DFT results

Within MS0, Al3O (P6322) is found to have a mean atomic volume of 13.5 Å³/atom.

Within AM05, In2PbMo2O8 (R-3m) (remark: doubtful) is found to have an average electron effective mass of 1.81 m_0.

Within r2SCAN, C₁₂H₁₄N₄O₂ (P2₁/c, No. 14) (at a pressure of 3 GPa) is found to have a calculated E_g (direct) of 3.397 eV.

Within MACE-MPA-0 (machine-learned potential), IrB (Cmcm, No. 63) ((010) biaxial strain, ε = -1.5%) is found to have an energy relative to the unstrained structure of 6.879 meV/atom and a direction-averaged in-plane stress σ_ip (positive for tension) of -6.471 GPa.

ordered Rb₀.₅K₀.₅ClF₆ (R3̄, No. 148) ((112̄0) biaxial strain, ε = -2%) was studied in PET-OMat-S (machine-learned potential), where its mean atomic volume equals 15.7 Å³/atom.

AgNaBeSiSe₄ (I4̄, No. 82) (I4̄-type order, 33% pairs of dissimilar atoms) was studied in HSE12s (remark: doubtful: it includes the strain energy of another functional's geometry), where its total energy minus that of the I4̄ configuration in which 100% of pairs are unlike equals 93.49 meV/atom.

Sc5Ag4Zn (P4/mmm) (-3% uniaxial strain along [110]) was studied in PBEsol, where its mean atomic volume equals 18.9 Å³/atom.

Mg3Cd3Se4Te2 (P3m1) was studied in PBEsol, where its Debye temperature Θ_D from the average sound velocity equals 189.9 K.

AlLaF₆ (Fm3̄m, No. 225) was studied in rSCAN (remark: doubtful), where its reciprocal of the direction-averaged inverse hole effective mass equals 5.744 m_0.

SrLaAlO4 (I4mm) was studied in TASK, where its average electron effective mass equals 0.74 m_0.

ordered Hf₀.₂₅Zr₀.₇₅Se₃ (Cm, No. 8) (ε_[010] = +3%, uniaxial) was studied in r2SCAN, where its reciprocal of the direction-averaged inverse hole effective mass equals 0.674 m_0.

IrGa4Al (I4/mcm) (-3.6% biaxial strain in the (001) plane) was studied in WC, where its calculated VBM–CBM gap equals 0.00 eV.

Within PBEsol, Al₃Fe₄ (I4/mmm, No. 139) is found to have a mean atomic volume of 12.2 Å³/atom.

Ni₂Co₅Si₂Ge₂ (P3m1, No. 156) (ε_[112̄0] = +2%, uniaxial) was studied in PBEsol, where its unit cell dimension a equals 3.835 Å, its c-axis lattice parameter equals 9.700 Å, its theoretical density equals 8.120 g/cm^3, its average nearest-neighbor distance ⟨d_NN⟩ equals 2.301 Å, its minimum first-shell coordination distance d_min of Si equals 2.225 Å and its longest Si–neighbour distance in the first coordination sphere equals 2.658 Å.

Within HSE06, Al₂AgBa (R3̄m, No. 166) is found to have a formation energy of -0.22 eV atom⁻¹.

Within HSE06, UNaK₂Cl₆ (Fm3̄m, No. 225) is found to have a calculated VBM–CBM gap of 2.20 eV.

Al₂Fe₃Ti (P4/mmm, No. 123) ((001) biaxial strain, ε = -2.4%) was studied in MS2, where its mean atomic volume equals 12.0 Å³/atom.

Within PET-MAD-S 1.6+D3(BJ) (machine-learned potential), GaAl7P2As6 (Pm) (-1% biaxial strain in the (100) plane) is found to have an energy relative to the unstrained structure of 1.751 meV/atom and a direction-averaged in-plane stress σ_ip (positive for tension) of -1.315 GPa.

Within PBEsol, Zr2ZnAl (P4/mmm) is found to have a formation energy of -0.37 eV atom⁻¹.

Co₄Ta (I4/m, No. 87) was studied in SOGGA11 (remark: doubtful: it relaxed to a cell whose proportions differ from the given one's by over 8%), where its magnetic moment equals 0.79 μB/atom.

PdMnCo₂ (P4/nmm, No. 129) was studied in r2SCAN (remark: doubtful), where its lowest zone-center optical phonon frequency (negative if imaginary) equals 88.26 cm^-1.

Within PBEsol, MnPt9Au2 (P4/mmm) (+0.75% biaxial strain in the (100) plane) is found to have a magnetic moment of 0.38 μB/atom.

NbAs2 (C2/m) was studied in PBEsol, where its calculated VBM–CBM gap equals 0.00 eV. In the lab, it shows a band gap of 0 eV (a metal, no gap).

BiAuCs₂ (Cmcm, No. 63) was studied in SevenNet-0 (machine-learned potential), where its Voigt–Reuss–Hill shear modulus equals 3.46 GPa, its Young's modulus E in the Hill approximation equals 9.53 GPa, its isotropic Poisson ratio (VRH) equals 0.379, its polycrystalline P-wave velocity equals 1.695 km s⁻¹, its S-wave velocity of the polycrystalline material equals 0.748 km s⁻¹ and its Debye temperature Θ_D from the average sound velocity equals 70.59 K.